HfTa2MoC4 in #160, uniaxial strain ∥ [1-100]: +3%
functional: SCAN
theoretical bandgap energy: 0.00 eV

tetragonal Ruddlesden-Popper Sr3Hf2O7 in #139
functional: DFT-PBE
theoretical bandgap energy: 3.71 eV

In2AlP2Sb in #44
functional: r²SCAN+SOC
theoretical bandgap energy: 0.70 eV

SiGe in #166
functional: HSE06@PBE
theoretical bandgap energy: 0.97 eV
experimental value: Si0.5Ge0.5 (alloy, amorphous): optical gap = 1.45 eV (film, hydrogenated a-Si,Ge:H, about 50 at.% Ge, glow discharge, Tauc plot)

GeSi3O8 in #65, -0.8% (001) biaxial strain
functional: HSE06@PBE
theoretical bandgap energy: 6.04 eV

TiTaNb5Ru7 in #38, uniaxial strain ∥ [100]: -2%
functional: DFT-PBE
theoretical bandgap energy: 0.00 eV

PtPdNi2Si4 in #6, +1.6% biaxial (001) strain at constant perpendicular cell length
functional: DFT (LDA)
theoretical bandgap energy: 0.00 eV

Cs2Pb2Br3I3 in #47, under an applied pressure of 1 GPa
functional: HSE06@PBE
theoretical bandgap energy: 1.42 eV
experimental value: Cs2Pb2Br3I3 (alloy, Pnma): band gap = 2.17 eV (film, 295 K, optical absorption)